## SnFe3Ge2 (space group No. 191), -1.5% strain applied along the [11-20] axis
HISS results
average volume per atom: 17 Å³ per atom

## Mo3In (space group No. 223)
SG4 results
average volume per atom: 16 Å³ per atom

## Li2In2SeS3 (space group No. 5)
r²SCAN results
average volume per atom: 24 Å³ per atom

## KNaBa2Br6 (space group No. 146), (0001) plane strained biaxially by -1.5%
r²SCAN results
average volume per atom: 39 Å³ per atom

## HfTiWPd (space group No. 99)
SOGGA11 results
average volume per atom: 17 Å³ per atom

## TaAl (space group No. 198)
LAK results
average volume per atom: 18 Å³ per atom

## Ti2Tl (space group No. 139)
MACE-MPA-0 (machine-learned potential) results
average volume per atom: 19 Å³ per atom

## LaYCu2Al6 (space group Amm2)
HSE results
average volume per atom: 19 Å³ per atom

## Si5CGe4 (space group No. 160), -3% strain applied along the [0001] axis
GGA-PBEsol results
average volume per atom: 19 Å³ per atom

## B19 TiPt (space group Pmma), +1% biaxial strain in the (001) plane
SCAN+rVV10 results
average volume per atom: 15 Å³ per atom
experimental value: unstrained TiPt (Pm-3m): volume 16.26 Å³/atom (diffraction)

## In4Al2AsSb5 (space group No. 156)
HISS results
average volume per atom: 31 Å³ per atom

## Ta2CO (space group No. 123)
r²SCAN+rVV10 results
average volume per atom: 11 Å³ per atom

## WV2C2Si (space group No. 194)
HSE results
average volume per atom: 11 Å³ per atom

## TiTaNb2N4 (space group P4mm)
PET-OMat-S (machine-learned potential) results
average volume per atom: 11 Å³ per atom

## MgCu2SnTe4 (space group I-42m)
LDA results
average volume per atom: 29 Å³ per atom

## niobium diphosphide (space group No. 12), (001) plane strained biaxially by +0.5%
HSE results
remark: doubtful: the cell isn't fully relaxed
average volume per atom: 16 Å³ per atom